How well do first-principles methods describe rock-salt VO (Fm-3m)?

Volume: calculated: GGA-PBE 9.26 Å³/atom; MS2 9.65 Å³/atom; HSE 9.85 Å³/atom; PBE0 9.87 Å³/atom; BLYP 10 Å³/atom; AM05 9.11 Å³/atom; revTPSS 9.37 Å³/atom; LDA 8.559 Å³/atom; vdW-DF-cx 9.2 Å³/atom; SCAN 9.73 Å³/atom; GGA-PBEsol 8.864 Å³/atom; PET-OMAD-S (machine-learned potential) 8.761 Å³/atom; r²SCAN 9.084 Å³/atom; r²SCAN0 9.93 Å³/atom | experiment: 8.74 Å³/atom (diffraction); 8.57 Å³/atom (diffraction)
Density: calculated: LDA 6.493 g/cm³; GGA-PBEsol 6.308 g/cm³ | experiment: 5.758 g/cm³
Debye temperature: calculated: BEEF-vdW 455 K; HSE 663 K; r²SCAN+D4 620 K; MS2 601 K; PBE+U 618 K; r²SCAN 616 K; PBE0 663 K; HSEsol 676 K; SCAN 609 K; r²SCAN0 697 K; HSE06+D3 686 K; r²SCAN+U 648 K; vdW-DF3-opt2 636 K; vdW-DF-cx 640 K | experiment: 614 K